beta-tungsten monoboride / r2SCAN / volumetric mass density 15.58 g/cm3 / average nearest-neighbor distance ⟨d_NN⟩ 2.095 Å / lattice parameter a 3.164 Å / lattice parameter b 8.462 Å / cell length c 3.100 Å / ⟨d⟩ from the W site to its 7 NNs 2.356 Å; vs measured: density 16 g/cm³ (β), a = 3.135, b = 8.454, c = 3.066 Å (on the paper's own axes)
ordered Ba₁.₅Sr₀.₅Zn₀.₅Cd₀.₅ (space group Amm2) / r2SCAN / volumetric mass density 4.275 g/cm3 / average nearest-neighbor distance ⟨d_NN⟩ 3.506 Å / lattice parameter a 5.911 Å / lattice parameter b 5.891 Å / cell length c 15.11 Å / mean bond length at the Ba site for 9-fold coordination 3.867 Å
MoIr₂Si₂ (space group P3̄m1) / r2SCAN / volumetric mass density 12.11 g/cm3 / average nearest-neighbor distance ⟨d_NN⟩ 2.449 Å / lattice parameter a 4.085 Å / cell length c 5.090 Å / ⟨d⟩ from the Mo site to its 6 NNs 2.588 Å
strontium scandate (SrSc₂O₄) (space group Fd3̄m) / r2SCAN / volumetric mass density 4.046 g/cm3 / average nearest-neighbor distance ⟨d_NN⟩ 2.170 Å / lattice parameter a 9.256 Å / ⟨d⟩ from the Sr site to its 4 NNs 2.326 Å; vs measured: SrSc2O4 (Pnma): density 4.59 g/cm³
YAgAl (space group P6̄2m) / r2SCAN / volumetric mass density 5.827 g/cm3 / average nearest-neighbor distance ⟨d_NN⟩ 2.837 Å / lattice parameter a 7.239 Å / cell length c 4.215 Å / average first-shell bond length around the Ag site 2.901 Å
MoNiAl₂ (space group P4mm) / PBEsol / volumetric mass density 6.231 g/cm3 / average nearest-neighbor distance ⟨d_NN⟩ 2.577 Å / lattice parameter a 2.670 Å / cell length c 7.796 Å / ⟨d⟩ from the Al site to its 12 NNs 2.756 Å
CuPtCd4 (space group P4/mmm) / r2SCAN / volumetric mass density 9.393 g/cm3 / average nearest-neighbor distance ⟨d_NN⟩ 2.715 Å / mean bond length at the Pt site for 8-fold coordination 2.752 Å / mean bond length at the Cu site for 8-fold coordination 2.707 Å
ordered InP₀.₁₂₅As₀.₆₂₅Sb₀.₂₅ (space group R3m) / r2SCAN / volumetric mass density 5.463 g/cm3 / average nearest-neighbor distance ⟨d_NN⟩ 2.652 Å / lattice parameter a 4.382 Å / cell length c 85.98 Å / ⟨d⟩ from the In site to its 4 NNs 2.686 Å
SrCu2Si (space group P63/mmc) / r2SCAN / volumetric mass density 5.161 g/cm3 / average nearest-neighbor distance ⟨d_NN⟩ 2.566 Å / lattice parameter a 4.128 Å / cell length c 10.59 Å / ⟨d⟩ from the Sr site to its 14 NNs 3.369 Å
LaSbO3 (space group R3m) / r2SCAN / volumetric mass density 4.979 g/cm3 / average nearest-neighbor distance ⟨d_NN⟩ 2.044 Å / lattice parameter a 6.595 Å / cell length c 8.198 Å / ⟨d⟩ from the Sb site to its 3 NNs 1.972 Å
Mg₂Be₃STe₄ (space group R3m) / r2SCAN / volumetric mass density 4.096 g/cm3 / average nearest-neighbor distance ⟨d_NN⟩ 2.420 Å / lattice parameter a 4.098 Å / cell length c 51.68 Å / average first-shell bond length around the Be site 2.412 Å
AlSiO3 (space group P-31m) / r2SCAN / volumetric mass density 3.032 g/cm3 / average nearest-neighbor distance ⟨d_NN⟩ 1.787 Å / lattice parameter a 4.601 Å / cell length c 6.158 Å / mean bond length at the Al site for 3-fold coordination 1.839 Å
PtAg (space group P6₃/mmc) / r2SCAN / volumetric mass density 15.69 g/cm3 / average nearest-neighbor distance ⟨d_NN⟩ 2.792 Å / lattice parameter a 2.792 Å / cell length c 9.498 Å / ⟨d⟩ from the Ag site to its 12 NNs 2.831 Å
ordered CrSe₀.₂₅S₁.₇₅ (space group Cm) / rVV10 / volumetric mass density 4.120 g/cm3 / average nearest-neighbor distance ⟨d_NN⟩ 2.323 Å / lattice parameter a 25.30 Å / lattice parameter b 3.103 Å / cell length c 5.373 Å / β (conventional cell) 102.2 deg
TiMo₂ (space group Fd3̄m) / r2SCAN / volumetric mass density 7.915 g/cm3 / average nearest-neighbor distance ⟨d_NN⟩ 2.760 Å / lattice parameter a 7.383 Å / ⟨d⟩ from the Mo site to its 6 NNs 2.610 Å
PdSi2 (space group Fm-3m) / r2SCAN / volumetric mass density 5.626 g/cm3 / average nearest-neighbor distance ⟨d_NN⟩ 2.498 Å / lattice parameter a 5.769 Å / ⟨d⟩ from the Pd site to its 8 NNs 2.498 Å
Mn₂WSi (space group Ama2) / PBEsol / volumetric mass density 11.09 g/cm3 / average nearest-neighbor distance ⟨d_NN⟩ 2.330 Å / lattice parameter a 4.549 Å / lattice parameter b 6.490 Å / cell length c 6.528 Å / mean bond length at the Mn site for 14-fold coordination 2.664 Å
In₆PAs₄Sb (space group P3m1) / r2SCAN / volumetric mass density 5.424 g/cm3 / average nearest-neighbor distance ⟨d_NN⟩ 2.644 Å / lattice parameter a 4.337 Å / cell length c 21.45 Å / ⟨d⟩ from the In site to its 4 NNs 2.666 Å
Zr3Ir2NiZnAl2 (space group Amm2) / r2SCAN / volumetric mass density 9.236 g/cm3 / average nearest-neighbor distance ⟨d_NN⟩ 2.610 Å / lattice parameter a 3.435 Å / lattice parameter b 12.25 Å / cell length c 7.144 Å / ⟨d⟩ from the Zr site to its 13 NNs 2.999 Å
InB₄N₅ (space group Imm2) / r2SCAN / volumetric mass density 5.141 g/cm3 / average nearest-neighbor distance ⟨d_NN⟩ 1.625 Å / lattice parameter a 2.707 Å / lattice parameter b 14.04 Å / cell length c 3.875 Å / ⟨d⟩ from the B site to its 4 NNs 1.619 Å
LaPdSn2Si (space group I4mm) / r2SCAN / volumetric mass density 7.381 g/cm3 / average nearest-neighbor distance ⟨d_NN⟩ 2.687 Å / lattice parameter a 4.689 Å / cell length c 10.45 Å / ⟨d⟩ from the Sn site to its 4 NNs 2.758 Å
MgZnS2 (space group P-4m2) / r2SCAN / volumetric mass density 3.036 g/cm3 / average nearest-neighbor distance ⟨d_NN⟩ 2.372 Å / lattice parameter a 3.896 Å / cell length c 5.541 Å / minimum nearest-neighbour distance for Zn 2.352 Å
Au2Ga2Te3Se (space group C2) / r2SCAN / volumetric mass density 7.208 g/cm3 / average nearest-neighbor distance ⟨d_NN⟩ 2.584 Å / lattice parameter a 13.45 Å / lattice parameter b 6.193 Å / cell length c 6.165 Å / β (conventional cell) 116.8 deg
RbMgAuSe₂ (space group P2/c) / r2SCAN / volumetric mass density 5.402 g/cm3 / average nearest-neighbor distance ⟨d_NN⟩ 2.694 Å / lattice parameter a 7.881 Å / lattice parameter b 6.098 Å / cell length c 6.530 Å / β (conventional cell) 114.5 deg
TaSn3S4Se4 (space group P3m1) / r2SCAN+D3(BJ) / volumetric mass density 5.530 g/cm3 / average nearest-neighbor distance ⟨d_NN⟩ 2.548 Å / lattice parameter a 7.497 Å / cell length c 6.054 Å / ⟨d⟩ from the Ta site to its 6 NNs 2.547 Å
Ca2AlSbO6 (space group C2/m) / HSE06 / volumetric mass density 4.893 g/cm3 / average nearest-neighbor distance ⟨d_NN⟩ 1.999 Å / lattice parameter a 9.287 Å / lattice parameter b 5.387 Å / cell length c 5.400 Å / β (conventional cell) 125.3 deg
ordered In₁.₅Ga₀.₅BSb₃ (space group P3m1) / r2SCAN / volumetric mass density 5.715 g/cm3 / average nearest-neighbor distance ⟨d_NN⟩ 2.553 Å / lattice parameter a 4.279 Å / cell length c 21.37 Å / average first-shell bond length around the Sb site 2.662 Å
HfRuNiAl (space group F4̄3m) / r2SCAN / volumetric mass density 10.41 g/cm3 / average nearest-neighbor distance ⟨d_NN⟩ 2.664 Å / lattice parameter a 6.153 Å / ⟨d⟩ from the Ni site to its 8 NNs 2.664 Å
BiInSe₂ (space group R3̄m) / PBEsol / volumetric mass density 7.300 g/cm3 / average nearest-neighbor distance ⟨d_NN⟩ 2.993 Å / lattice parameter a 4.241 Å / cell length c 21.11 Å / ⟨d⟩ from the Bi site to its 6 NNs 2.971 Å
Cs4TlI4Cl (space group I4) / r2SCAN / volumetric mass density 3.965 g/cm3 / average nearest-neighbor distance ⟨d_NN⟩ 3.429 Å / lattice parameter a 11.77 Å / cell length c 7.730 Å / avg. NN distance (Cl) 2.991 Å / avg. NN distance (I) 3.558 Å
Rh₂CuAl₂ (space group P3m1) / r2SCAN / volumetric mass density 7.233 g/cm3 / average nearest-neighbor distance ⟨d_NN⟩ 2.471 Å / lattice parameter a 4.104 Å / cell length c 5.090 Å / ⟨d⟩ from the Rh site to its 11 NNs 2.628 Å
Nb₂Ni (space group I4/mcm) / r2SCAN / volumetric mass density 8.689 g/cm3 / average nearest-neighbor distance ⟨d_NN⟩ 2.565 Å / lattice parameter a 6.205 Å / cell length c 4.855 Å / ⟨d⟩ from the Ni site to its 10 NNs 2.592 Å